Calculated properties

Within evGW0 from r2SCAN, Al2SiTe in I-42d is found to have an E_g^dir (evGW₀) of 1.91 eV.
Within evGW0 from r2SCAN, Li2SrGeS4 in I-42m is found to have an E_g^dir (evGW₀) of 4.32 eV. When it is measured, the band gap is 3.75 eV (powder, optical absorption edge).
Within evGW0 from r2SCAN, CaY2S4 in Pnma is found to have an E_g^dir (evGW₀) of 3.55 eV.
rocksalt MgSe was studied in evGW0 from r2SCAN, where its E_g^dir (evGW₀) equals 4.42 eV. Experiment gives MgSe (zinc blende, F-43m) a band gap of 4.05 eV (300 K).